Calculated properties

1. NaCu3Ni4O12 in Im-3: r2SCAN cell volume per atom 8.9 A^3/atom
2. KCaBO3 in No. 15: r2SCAN heat of formation -2.77 eV per atom
3. fluoborite (Mg3(BO3)F3): r2SCAN cell volume per atom 10.4 A^3/atom [observed: volume = 10.41 Å³/atom (diffraction)]
4. TiWP2 in No. 44: the RPA on a reaction (on r2SCAN's orbitals) average potential for lithium uptake down to 0.05 V in the random phase approximation 0.66 V